First-principles data

Formula; Symmetry; Case; measured; Functional; Remark; Result
GaSnO3Cl; R-3, No. 148; -; -; r2SCAN+rVV10; -; cell volume per atom 19.8 Å^3/atom
Ba3SrAl8; P4/mmm; -; -; a learned potential, which relaxed it where DFT didn't; -; "volume from machine-learning force field relaxation without DFT refinement 28.35 Å^3/atom; MLIP formation energy of the MLIP-relaxed structure -0.266 eV/atom; distance to the convex hull for the structure optimised solely with a machine-learnt potential 44 meV atom⁻¹"
BaV2As2; I4/mmm, No. 139; -; -; DFT (PBEsol); -; "calculated density 6.35 g/cm³; total DOS at the Fermi energy 0.67 per eV per atom"
crystal of Cu2O grown at anion share 1 and a temperature of 630 °C, with lithium doping of 10^15.1 per cm³; -; -; -; HSE06 defect energies in mass-action equilibrium; an upper limit; log10(compensating charge concentration [cm^-3]) 12
La7Ni6Cu2; Fm-3m, No. 225; -; -; the learned potential PET-OMATPES, at its own relaxed structure and not DFT's; -; "V0 (MLIP-relaxed structure) 23.45 Å^3/atom; ML-potential energy of formation for structures optimised with the same potential -0.015 eV/atom; machine-learned force field energy above the hull of competing phases at MLFF-optimised geometries 248 meV atom⁻¹"
fourfold-coordinated vacancy adjacent to Al in HfO2 at Δμ(O) = −3 eV; -; -; -; our DFT code (r2SCAN, Freysoldt); -; "thermal depth of the first trapped electron 1.44 eV; defect relaxation energy for the first captured electron 1.26 eV; U parameter of the defect centre 0.294 eV"
SiHF2(NHiPr), 450 °C; -; -; -; B3LYP-D3(BJ) saddle energies with OrbMol vibrations in transition-state theory; -; log (base 10) of the selectivity factor for oxide 2.41
PtBe(310) surface; Pm-3m, No. 221; -; -; r2SCAN meta-GGA; -; surface energy per unit area 1.89 J m⁻²
half-Heusler YNiSb(100) surface; -; another termination, nonmagnetic calculation; -; r2SCAN+rVV10; may be polar; surface energy per unit area 1.52 J m⁻²
GaAs grown in a hydrogen ambient (10^−4 bar, 1000 °C, anion share 0.37) with Zn at a doping level of 10^17 cm⁻³ and given a post-growth anneal at 600 °C; -; -; -; our DFT code (r2SCAN); -; "log₁₀ of the hole density in cm⁻³ 17.02; log10(compensating charge concentration [cm^-3]) 12.37; log₁₀ solid solubility (cm⁻³) 20.68; chemical-potential supersaturation -1.60 eV"
CsZnP; P63/mmc, No. 194; -; -; r2SCAN+rVV10; -; "calculated density 4.58 g/cm³; energy relative to competing phases -78 meV atom⁻¹; atomization energy per atom 2.55 eV/atom"
RbKS; Pnma, No. 62; -; -; r2SCAN+U, at the ground state's structure; -; estimated E_CBM − E_5d for Eu²⁺ -0.09 eV
TlGaF6; P312, No. 149; -; -; HSE06 hybrid DFT; -; computed Eg 4.59 eV
SrAgSb; P4/nmm, No. 129; -; -; HSE06 hybrid DFT; -; computed Eg 0.22 eV
Pd7InPo2; I4/mmm; (001) surface; -; PET-MAD, on a structure that it relaxed and DFT didn't; -; "adsorption energy of atomic carbon with the structure optimized and evaluated by a machine-learning potential 4.12 eV; CO adsorption energy from relaxation with a machine-learned potential -0.99 eV; ΔE_ads(C) − ΔE_ads(CO) (MLIP energies, MLIP-relaxed geometry) 5.11 eV"
indium tellurate; P42/mnm, No. 136; -; -; r2SCAN+rVV10; -; formation energy per atom -1.63 eV/atom
LaAcTh10; P3m1, No. 156; non-spin-polarized; -; r2SCAN+rVV10; -; formation energy per atom 0.02 eV/atom
BaPd2Ge2; I4/mmm; (001) surface; -; r2SCAN meta-GGA; -; electron work function 1.35 eV
AgMg (B2) structure at a richness in magnesium of 0.1; -; -; -; PBE surface energies in the Wulff construction; -; area fraction of the dominant facets 77.9 %
lanthanum oxyiodide(001) surface; P4/nmm, No. 129; -; -; r2SCAN+D4; -; ionization potential 6.83 eV
Cs2Li3GaO4; Ibam; -; -; r2SCAN meta-GGA; -; magnetic moment per atom 0.00 Bohr magnetons per atom
pyrite-type zinc disulfide; -; -; -; r2SCAN meta-GGA; -; "calculated density 4.09 g/cm³; energy relative to competing phases 145 meV atom⁻¹; atomization energy per atom 2.97 eV/atom"
LiGaSi2N4; I-42m, No. 121; -; -; r2SCAN meta-GGA; -; formation energy per atom -1.06 eV/atom
YPt; Pm-3m; -; -; r2SCAN+rVV10; -; "calculated density 11.31 g/cm³; energy relative to competing phases 67 meV atom⁻¹; atomization energy per atom 6.49 eV/atom; total DOS at the Fermi energy 0.50 per eV per atom"
crystal of CdTe grown at anion share 0.2 and a temperature of 1000 °C, with arsenic doping of 10^17.75 per cm³; -; -; -; our DFT code (r2SCAN); -; "log₁₀ of the hole density in cm⁻³ 17.85; thermal ionisation energy of the acceptor 0.0518 eV; log₁₀ solid solubility (cm⁻³) 20.09; chemical-potential supersaturation -1.08 eV"
YInS2; R-3m, No. 166; -; -; r2SCAN+rVV10; -; formation energy per atom -1.63 eV/atom
Ba2Ru2HgAs2; P4/mmm, No. 123; -; -; r2SCAN+rVV10; -; formation energy per atom -0.76 eV/atom
KPtH; I4/mmm; (101) surface; -; r2SCAN+rVV10; -; surface energy per unit area 0.19 J m⁻²
Si junction formed by driving in P from a 30 nm, 5×10²⁰ cm⁻³ doped layer into a background of 6×10¹⁷ cm⁻³ In at 1250 °C for 0.002 s with the interstitial population scaled by 5; -; -; -; VASP (LDA); -; "Rs 137 Ω/sq; electrically active surface concentration 39.6 10¹⁹ cm⁻³"
CAN-type SiGeO4 with 12 CF2 bridges; -; -; -; our DFT code (PBE-D3); -; "bulk modulus of elasticity 36.4 GPa; relative static permittivity εr(0) 3.91; calculated density 2.56 g/cm³"
AgAlGe2O6; C2/c, No. 15; -; -; r2SCAN meta-GGA; -; cell volume per atom 11.4 Å^3/atom
KCu4AsS4; P21, No. 4; -; volume = 19.65 Å³/atom (293 K, diffraction); r2SCAN meta-GGA; -; cell volume per atom 19.4 Å^3/atom